- tetragonal ordered Mg0.5Zn0.5S0.5Se0.5 (P-4m2, no. 115), +3% isotropic strain within the (001) plane: r²SCAN+D4 V/N 23 Å³/atom
- CaS2 (C2/c): HSE V/N 22 Å³/atom
- monoclinic BiNa2S4Sc (P2/m, no. 10): MACE-MPA-0 (machine-learned potential) V/N 23 Å³/atom
- orthorhombic ordered Al0.5Ga0.5Pd (Cmcm, no. 63): r²SCAN+SOC V/N 14 Å³/atom
- cubic AlO6Sr2Ti (Fm-3m, no. 225): GGA-PBEsol V/N 11 Å³/atom
- tetragonal AlCuMg2Se4 (I-42m, no. 121), -1.5% isotropic strain within the (100) plane: HSE V/N 24 Å³/atom
- SnSiO4 (Cmmm), +2% uniaxial strain along [001]: r²SCAN V/N 10 Å³/atom
- ScCu4In (F-43m), +0.8% uniaxial strain along [001]: BLYP V/N 16 Å³/atom
- monoclinic Ga4MgO7 (C2/c, no. 15), P = 3 GPa: GGA-PBEsol V/N 12 Å³/atom
- monoclinic ordered Ge0.625Si0.375 (Cm, no. 8): GFN1-xTB (tight binding) V/N 23 Å³/atom
- KCl2 (I4/mmm): PBEsol+D3(BJ) V/N 28 Å³/atom
- hexagonal LaRh2Zn3 (P6/mmm, no. 191): PET-OMat-S (machine-learned potential) V/N 18 Å³/atom
- CoNi3 (R-3m): GGA-PBEsol V/N 10 Å³/atom
- monoclinic AlInTe3 (P2_1/m, no. 11): PET-OMAD-S+D3(BJ) (machine-learned potential) (remark: doubtful: it relaxed to a cell whose proportions differ from the given one's by over 8%) V/N 31 Å³/atom
- hexagonal BaCdHP (P6_3mc, no. 186): PET-OMat-S+D3(BJ) (machine-learned potential) V/N 23 Å³/atom
- monoclinic F8InPd2 (C2/m, no. 12), [010] axis strained uniaxially by -0.5%: PET-MAD-S 1.6 (machine-learned potential) V/N 14 Å³/atom
- triclinic Au2CuGa3Sn3Zr3 (P-1, no. 2): r²SCAN V/N 19 Å³/atom
- anatase-type NOTa, -3% isotropic strain within the (001) plane: GGA-PBEsol V/N 13 Å³/atom; vs lab value: unstrained NOTa (P21/c): volume = 10.66 Å³/atom (diffraction)
- Sc2S2Te (R3m): DFT-LDA V/N 22 Å³/atom
- triclinic OSSb2Se (P1, no. 1): HSE (remark: doubtful: the cells may differ in a second way, such as a distortion that only some of them made, so their differences needn't come from the stated change) V/N 25 Å³/atom
- tetragonal Ba2Ca4HfO8 (I4/mmm, no. 139): r²SCAN V/N 17 Å³/atom
- monoclinic ordered LaLuS2Te0.5Se0.5 (C2, no. 5): r²SCAN+D4+SOC V/N 30 Å³/atom
- ScZn2Si (P4/mmm): TPSS V/N 15 Å³/atom
- trigonal AlN2Y (P3m1, no. 156), [1-100] axis strained uniaxially by +1.5%: PET-OMat-S (machine-learned potential) V/N 15 Å³/atom
- Ti5MoCo4 (P4/mmm), +1.5% biaxial strain in the (110) plane: r²SCAN+rVV10 V/N 14 Å³/atom
- orthorhombic molybdenum phosphide (Cmcm, no. 63): PET-MAD-S 1.6 (machine-learned potential) V/N 14 Å³/atom; vs lab value: MoP (P-6m2): volume = 14.35 Å³/atom (diffraction)
- Rb2LuScS4 (P-3m1): GGA-PBEsol V/N 24 Å³/atom
- orthorhombic Ca2FP (Pmmn, no. 59), +1% isotropic strain within the (001) plane: r²SCAN V/N 21 Å³/atom
- orthorhombic tungstic oxide (Pbcn, no. 60): HSE V/N 14 Å³/atom; vs lab value: WO3 (P21/c): volume = 13.24 Å³/atom (diffraction)
- monoclinic Cr5Cu (P2/m, no. 10): r²SCAN V/N 11 Å³/atom
- orthorhombic hafnium dioxide (Pmn2_1, no. 31): TM V/N 11 Å³/atom; vs lab value: HfO2 (P21/c): volume = 11.53 Å³/atom (diffraction)
- rhombohedral NaSTeY (R3m, no. 160): PET-MAD-S 1.6 (machine-learned potential) V/N 28 Å³/atom